DFT results

At the PBE level, KSb [No. 14] shows an average volume per atom of 39.7 Å³ per atom. Measurements on it find a volume of 37.95 Å³/atom (diffraction).

At the optB86b-vdW level, zirconium tin carbide MAX phase [No. 194] shows an average volume per atom of 17.9 Å³ per atom.

According to PBEsol, Pb4V2O21Se6 [No. 43] has a ΔHf of -1.30 eV/atom.

At the HSE06+D3 level, rutile MnF2 [P42/mnm] (remark: D3 may have made this false) shows a highest Γ phonon frequency (with NAC) of 503 cm⁻¹.

According to r2SCAN, tetragonal Pb2CsBr5 [No. 140] has an energy of cohesion of 2.96 eV/atom.

According to revTPSS, barium manganese fluoride [No. 36] has a lattice parameter along the a axis of 4.243 Å, a lattice parameter b of 15.228 Å and a lattice parameter c of 5.998 Å. Experimentally, BaMnF4 (Cmc21) has a = 4.22, b = 15.1, c = 6 Å (255 K, diffraction, on the paper's own axes).

At the RPBE level, bcc potassium metal shows a lattice parameter along the a axis of 5.437 Å. In experiments on K (Im-3m), a = 5.33 Å (bcc).

According to PBEsol, rocksalt tin(II) telluride [No. 225] has a polycrystalline shear modulus G of 30.3 GPa, a Young's modulus (isotropic average) of 75.0 GPa, an orientation-averaged Poisson's ratio of 0.238, a stiffness matrix element C11 of 137 GPa, a stiffness matrix element C12 of 3.0 GPa and a stiffness matrix element C13 of 3.0 GPa. Measurements on it find a shear modulus of 20.8 GPa (isotropic average of measured elastic constants), a Young's modulus of 51.2 GPa (ultrasonic pulse echo), a Poisson's ratio of 0.3 (ultrasonic pulse echo), a C11 of 109.3 GPa (cubic, 293 K) and a C12 of 7.5 GPa (298 K).

According to revPBE+D3, BiCu3O2(SeO3)2Cl [Pmmn] has a ΔHf of -0.69 eV/atom.

At the revPBE+D3 level, CaTa4O11 [P6322] shows an average volume per atom of 13.0 Å³ per atom. In the lab, it shows a volume of 12.84 Å³/atom (diffraction).

At the QSGW level, indium(III) antimonide (on the r2SCAN+rVV10 structure) shows a theoretical Eg^dir of 0.37 eV. Measurements on it find a band gap of 0.17 eV (sphalerite, 300 K, direct).

According to r²SCAN+D3, 1T-titanium ditelluride [No. 164] has a lattice parameter along the a axis of 3.771 Å and a lattice parameter c of 6.586 Å. As measured, it has a = 3.767, c = 6.492 Å (single crystal).

According to HSEsol, hcp zinc (remark: the same as without the splitting, since it has no polar mode) has a highest Γ phonon frequency (with NAC) of 138 cm⁻¹.

At the RPBE level, erbium disilicide [No. 191] shows a lattice parameter along the a axis of 4.125 Å and a lattice parameter c of 3.916 Å. Measurements on ErSi2 (P6/mmm) find a = 3.78 Å (hexagonal).

According to BLYP, Ba3Cr2O8 [R-3m] has an average volume per atom of 16.8 Å³ per atom. When it is measured, the volume is 15.68 Å³/atom (296 K, diffraction).

According to r2SCAN, triuranium silicide [No. 140] has a m_spin(U) of 0.56 μ_B.

At the PBEsol, at 300 K with vibrations, on the crystal relaxed again in that level, rocksalt strontium selenide shows an average volume per atom of 30.2 Å³ per atom. Measurements on it find a volume of 30.23 Å³/atom (diffraction).

According to revTPSS, rock-salt KCl [Fm-3m] has a theoretical Eg^dir of 5.49 eV. When KCl (Fm-3m) is measured, the band gap is 8.2 eV.

At the r²SCAN+D4 level, Sn5Ba [No. 191] shows an average volume per atom of 29.9 Å³ per atom.

According to optB86b-vdW, olivine-type Cd2GeO4 [Pnma] has a lattice parameter along the a axis of 11.208 Å, a lattice parameter b of 6.615 Å and a lattice parameter c of 5.246 Å. As measured, Cd2GeO4 (Pnma) has a = 11.12, b = 6.57, c = 5.19 Å (diffraction, on the paper's own axes).

At the PBE0 level, ferroelectric LN [No. 161] shows an electronic dielectric constant of 4.48. In the lab, it shows an electronic permittivity of 4.5 (single crystal, at 1060 nm, square of refractive index at 1.06 um).

At the BLYP level, Rb2TeI6 [Fm-3m] shows a lattice parameter along the a axis of 12.416 Å.

At the HSE06+D3 level, Ca4Al6WO16 [I-43m] (remark: D3 may have made this false) shows a theoretical band-gap energy of 5.68 eV.

According to HSE06, orthorhombic Ag2SO4 [Fddd] has a theoretical Eg^dir of 3.31 eV.